Simulation summary

When tetragonal perovskite SrHfO3 (+1.5% biaxial strain in the (110) plane) is calculated with LDA, the theoretical lowest direct bandgap is 3.886 eV. Measurements on SrHfO3 (Pnma) find a band gap of 6.1 eV (film, spectroscopic ellipsometry).
We ran LDA on rhombohedral BN (at 1.5 GPa) and found that its theoretical lowest direct bandgap is 4.598 eV. Experimentally, BN (hexagonal (h-BN), P63/mmc) has a smallest direct gap of 6.45 eV (film, doped, 300 K, photocurrent excitation spectroscopy).